First-principles data

| compound | space group | case | method | remark | volume [Å³/atom] | measured |
|---|---|---|---|---|---|---|
| Ca3Zr3Sn2C2 | P-4m2 | - | DFT-PBE | - | 21.5 | - |
| GeZnO2 | Cmmm | - | LDA+U | - | 14.3 | - |
| MnP-type NiSi | Pnma | uniaxial strain ∥ [001]: +1.2% | CHGNet 0.3.0 (machine-learned potential) | doubtful: it relaxed to a cell whose proportions differ from the given one's by over 8% | 12.2 | unstrained NiSi (Pnma): volume = 12.15 Å³/atom (diffraction) |
| Cu3Sb2P4 | P-43m | - | MACE-MPA-0 (machine-learned potential) | - | 21.6 | - |